Zr(BH4)4 (P-43m): calculated and measured properties

Density. Calculations give 1.3 g/cm³ with r2SCAN+rVV10. Measurements give 1.11 g/cm³.

Volume. Calculations give 9.13 Å³/atom with r2SCAN+rVV10. Experiment gives 9.48 Å³/atom (100 K, diffraction).